{"formula": "Rb3FeV2O8", "sg": "P-3m1", "xc": "PBE+U", "volume [Å³ per atom]": 16.7}
{"formula": "Sr2TiSnO6", "sg": "I4/m", "xc": "r2SCAN+rVV10", "volume [Å³ per atom]": 12.5}
{"formula": "GeSi2O6", "sg": "C2/c", "xc": "MACE-MPA-0 (machine-learned potential)", "volume [Å³ per atom]": 11.3}
{"formula": "NbWO5", "sg": "Pm", "case": "at 12 GPa", "xc": "PET-MAD-S 1.6 (machine-learned potential)", "volume [Å³ per atom]": 12.2}
{"formula": "HfTi3O8", "sg": "C222", "xc": "r²SCAN", "volume [Å³ per atom]": 12.1}
{"formula": "TaBGe2", "sg": "P3m1", "xc": "GGA-PBEsol", "volume [Å³ per atom]": 16.7}
{"formula": "gallium monosulfide (GaS)", "sg": "R3m", "case": "+3.6% uniaxial strain along [0001]", "xc": "PBEsol+D3(BJ)", "volume [Å³ per atom]": 21.1, "experiment": "unstrained GaS (P63/mmc): volume = 21.57 Å³/atom (diffraction)"}
{"formula": "cadmium monoantimonide (CdSb)", "sg": "Pbca", "case": "-1.5% biaxial strain in the (001) plane", "xc": "PBE+D3", "volume [Å³ per atom]": 28.9, "experiment": "unstrained CdSb (Pbca): volume = 28.46 Å³/atom (diffraction)"}